Pt$_2$MgY$_2$ (space group P4/mbm); DFT-r2SCAN; wavelength of the reflectance dip: 460 nm; reflectance at the dip minimum: 43 %
Nb$_3$In$_2$F$_9$ (space group C2/m); DFT-r2SCAN; distance between the nearest niobium and fluorine atoms: 2.08 angstrom; distance between the nearest indium and fluorine atoms: 2.39 angstrom
PdIr$_5$V$_2$ (space group Amm2); DFT-r2SCAN; electron occupation of the 3d subshell per vanadium atom: 3.8; occupied V 3d band center relative to the Fermi level: -2.56 eV; electron occupation of the 5d subshell per iridium atom: 7.9; occupied Ir 5d band center relative to the Fermi level: -3.80 eV; electron occupation of the 4d subshell per palladium atom: 9.1; occupied Pd 4d band center relative to the Fermi level: -4.31 eV
Bi$_2$BaO$_6$ (space group P-31m); DFT-r2SCAN; shear modulus μ: 32.0 GPa; E: 84.2 GPa; Poisson's ratio: 0.32; mass density: 6.87 g/cm3; K: 69.8 GPa; elastic anisotropy index Aᵁ: 1.1
CuNaKP$_2$O$_7$ (space group P2$_1$/c); r2SCAN+U; E$_{hull}$: 0.0 meV per atom; mass density: 3.02 g/cm3
SnZrSe$_3$ (space group C2/m); DFT-HSE06; theoretical electronic band gap: 1.1 eV [observed: SnZrSe3 (orthorhombic needle-like phase, Pnma): band gap = 1.07 eV (powder, diffuse reflectance)]
Pd$_2$AsSe$_3$ (space group C2/m); DFT-r2SCAN; reflectivity for light of wavelength 450 nm: 63 %; reflectivity for light of wavelength 550 nm: 65 %; reflectivity for light of wavelength 633 nm: 65 %; reflectivity for light of wavelength 650 nm: 65 %
Ga$_3$PdCa$_3$ (space group C2/m); DFT-r2SCAN; ΔH$_f$: -0.6 eV atom⁻¹
GaPdZr (space group P6$_3$/mmc); DFT-r2SCAN; distance between the nearest palladium and gallium atoms: 2.59 angstrom; Zr–Zr nearest-neighbor distance: 2.94 angstrom
RuBiSr$_2$O$_6$ (space group P2$_1$/c); DFT-r2SCAN; bulk modulus K: 138 GPa
CaTeO4 (space group Pbcn); DFT-r2SCAN; elastic constant C$_{11}$: 113 GPa; elastic constant C$_{12}$: 63.7 GPa; elastic constant C$_{13}$: 64.6 GPa; elastic constant C$_{22}$: 178 GPa; elastic constant C$_{23}$: 70.1 GPa; elastic constant C$_{33}$: 191 GPa
ZnRu$_5$Y$_2$B$_2$ (space group P4/mbm); DFT-r2SCAN; imaginary part of the dielectric constant due to interband transitions at 0.5 eV: 78; imaginary part of the dielectric constant due to interband transitions at 0.75 eV: 47; imaginary part of the dielectric constant due to interband transitions at 1 eV: 49; imaginary part of the dielectric constant due to interband transitions at 1.25 eV: 34; imaginary part of the dielectric constant due to interband transitions at 1.5 eV: 24; imaginary part of the dielectric constant due to interband transitions at 2 eV: 16
Zn$_2$Ni$_5$Nb (space group I4/mmm); DFT-r2SCAN; hyperbolic window width: 0.00 eV; average interband ε₂ between 800 and 2500 nm: 37
AlPtNiMg (space group F-43m); DFT-r2SCAN; shear modulus μ: 37.3 GPa; E: 103 GPa; Poisson's ratio: 0.39; mass density: 9.21 g/cm3; K: 153 GPa; elastic anisotropy index Aᵁ: 13
VO$_3$H$_2$ (space group C2/c); r2SCAN+U+rVV10; pressure coefficient of the band gap dE_g/dP: -34.9 meV/GPa; theoretical volume deformation potential of the band gap a$_V$: 2.69 eV; theoretical change in the smallest direct energy gap per unit volumetric strain: 2.62 eV; logarithmic volume derivative of the magnetic moment: 0.22; K: 77.1 GPa
LaScNi2Ga2 (space group P-3m1); DFT-r2SCAN; Fermi-level DOS projected onto La 5d orbitals (per eV per La atom): 0.79; Fermi-level DOS projected onto La 4f orbitals (per eV per La atom): 0.11; Fermi-level DOS projected onto Sc 3d orbitals (per eV per Sc atom): 0.69; Fermi-level DOS projected onto Ni 3d orbitals (per eV per Ni atom): 0.57; Fermi-level DOS projected onto Ga 4s orbitals (per eV per Ga atom): 0.021; Fermi-level DOS projected onto Ga 4p orbitals (per eV per Ga atom): 0.94